We ran DFT-HSE06 on NbWAl (space group #74) and found that its average DOS within approximately ±0.2 eV of the Fermi level is 0.493 states/eV per atom.
When LuNbGe4 (space group #38) (at the lattice parameters of LuHfGe4) is calculated with DFT-HSE06, the calculated E_g is 0.00 eV.
We ran DFT-HSE06 on HfRuCoAl (space group #216) (remark: without LO-TO splitting) and found that its highest phonon wavenumber at q = 0 (without LO–TO splitting) is 297 cm^-1.
When Ca2LaFeO6 (space group Fm-3m) is calculated with PBEsol+DMFT (remark: not the ground state), the largest persistent d-electron local moment in the paramagnet is 2.900 μ_B and the largest equal-time local magnetic moment of any d shell is 3.157 μ_B.
When K2PtF4Cl2 (space group #139) is calculated with DFT (LDA), the enthalpy of formation is -2.00 eV/atom.
We ran DFT-PBEsol on HfTi3Mo2Pt2 (space group I4mm) (+2.4% biaxial strain in the (110) plane, other dimensions held) and found that its average DOS within approximately ±0.2 eV of the Fermi level is 0.674 states/eV per atom, its energy difference ΔE with respect to the unstrained lattice is 23.21 meV/atom and its avg. in-plane stress (+ = tension) is 9.260 GPa.
When Sc4CO (space group #10) is calculated with DFT-r2SCAN, the D_calc is 3.462 g/cm³, the mean NN distance is 2.241 Å, the lattice constant a is 5.407 Å, the unit-cell parameter b is 3.296 Å, the unit-cell edge length c is 5.597 Å and the β (conventional cell) is 91.99 deg.
We ran SevenNet-l3i5 (machine-learned potential) on OsSi2 (space group #123) and found that its elastic modulus C44 is 47.21 GPa, its Voigt-Reuss-Hill Poisson ratio ν_VRH is 0.341, its polycrystalline longitudinal sound velocity is 5.132 km s⁻¹, its transverse sound velocity v_t of the polycrystalline aggregate is 2.520 km s⁻¹ and its Debye temperature Θ_D from the average sound velocity is 343.9 K.
When ordered Co2Si0.5Ge0.5 (space group #74) is calculated with DFT-PBEsol (remark: without LO-TO splitting), the highest phonon wavenumber at q = 0 (without LO–TO splitting) is 433 cm^-1.
We ran DFT-PBEsol on Cs3H2F (space group #164) and found that its elastic modulus C13 is 9.69 GPa, its elastic modulus C33 is 22.42 GPa, its elastic modulus C44 is 11.18 GPa, its Voigt-Reuss-Hill Poisson ratio ν_VRH is 0.247, its polycrystalline longitudinal sound velocity is 2.498 km s⁻¹ and its transverse sound velocity v_t of the polycrystalline aggregate is 1.448 km s⁻¹.
As measured, FePt (P4/mmm) has a formation enthalpy of -46 kJ/mol (high-temperature direct synthesis calorimetry). We ran TM on FePt (space group #129) and found that its enthalpy of formation is -0.11 eV/atom.
We ran DFT-HSE06 on Mo3Rh2Ni (space group P-6m2) and found that its average DOS within approximately ±0.2 eV of the Fermi level is 0.705 states/eV per atom.
We ran OFR2 on ordered Sn0.25Ge0.75 (space group #115) and found that its enthalpy of formation is 0.04 eV/atom.
When InGa5B2As8 (space group #160) is calculated with DFT-r2SCAN, the enthalpy of formation is -0.18 eV/atom.
When Rh3Zn2Sb (space group P-3m1) (+2% uniaxial strain along [11-20]) is calculated with DFT-PBEsol, the average DOS within approximately ±0.2 eV of the Fermi level is 0.546 states/eV per atom, the energy difference ΔE with respect to the unstrained lattice is 3.025 meV/atom and the σ (uniaxial, tension positive) is 3.410 GPa.
When CsRbSn2F6 (space group Pm) (on the lattice of CsRbGe2F6) is calculated with evGW@r2SCAN, the calculated minimum direct band gap is 4.833 eV.
We ran MACE-MPA-0 (machine-learned potential) on TiPt4Al3 (space group #139) (at the lattice parameters of TiRu4Al3) and found that its lowest Γ-point phonon frequency excluding acoustic modes (imaginary reported as negative) is 65.77 cm^-1.
We ran DFT-HSE06 on Ti2PtNiGe2 (space group #160) (remark: without LO-TO splitting) and found that its highest phonon wavenumber at q = 0 (without LO–TO splitting) is 306 cm^-1.
We ran r2SCAN+rVV10 on InPd (space group P63/mmc) and found that its atomic volume is 19.9 Å³ per atom.
We ran DFT-PBEsol on CaHfCu4Al2 (space group #187) (remark: without LO-TO splitting) and found that its highest phonon wavenumber at q = 0 (without LO–TO splitting) is 322 cm^-1.
When BaHgSe2 (space group #38) (+2% strain applied along the [100] axis) is calculated with DFT-r2SCAN, the lowest Γ-point phonon frequency excluding acoustic modes (imaginary reported as negative) is 24.59 cm^-1, the direction-averaged optical dielectric constant is 6.753 and the static refractive index n(0) averaged over directions is 2.599.
We ran TASK on GeSi4C4Sn (space group I-4) (+1.5% uniaxial strain along [001], other dimensions held) and found that its calculated minimum direct band gap is 1.652 eV.
When Mg3AlGaO6 (space group #160) is calculated with DFT-r2SCAN, the calculated minimum direct band gap is 3.814 eV.
We ran r2SCAN+rVV10 on CoCu (space group #221) and found that its enthalpy of formation is 0.31 eV/atom.
We ran PBEsol0 on NaGdSe2 (space group R-3m) (-0.8% biaxial strain in the (0001) plane) and found that its maximum local spin moment is 7.029 μ_B, its energy difference ΔE with respect to the unstrained lattice is 1.053 meV/atom and its avg. in-plane stress (+ = tension) is -0.835 GPa.
When ordered In0.2Al0.8P (space group #119) is calculated with EV93, the m_h* (harmonic average over directions) is 0.393 m₀.
When Ruddlesden-Popper Sr2TiO4 (space group I4/mmm) (+1.5% biaxial strain in the (110) plane) is calculated with rigid-ion Morse (force field), the energy difference ΔE with respect to the unstrained lattice is 4.853 meV/atom and the avg. in-plane stress (+ = tension) is 3.638 GPa.
We ran DFT-HSE06 on ZnAl4As4S (space group R3m) (+2.4% biaxial strain in the (0001) plane) and found that its calculated E_g is 2.24 eV.
We ran MACE-MPA-0+D3(BJ) (machine-learned potential) on Cu2InAlOSe3 (space group P1) and found that its bulk modulus B_0 is 62 GPa.
Experiment gives CuGaO2 (R-3m) a band gap of 2.55 eV (powder, optical absorption). We ran DFT-HSE06 on delafossite CuGaO2 (space group #166) and found that its calculated E_g is 2.42 eV.
When Li3Rh6SiGe2 (space group Immm) is calculated with r2SCAN+rVV10, the average DOS within approximately ±0.4 eV of the Fermi level is 0.245 states/eV per atom and the E_mix (ref. LiRh2Ge and LiRh2Si, both Fm-3m) is 1.857 meV/atom.
We ran DFT (LDA) on In2Ga2BAs5 (space group #119) (remark: without LO-TO splitting) and found that its highest phonon wavenumber at q = 0 (without LO–TO splitting) is 530 cm^-1.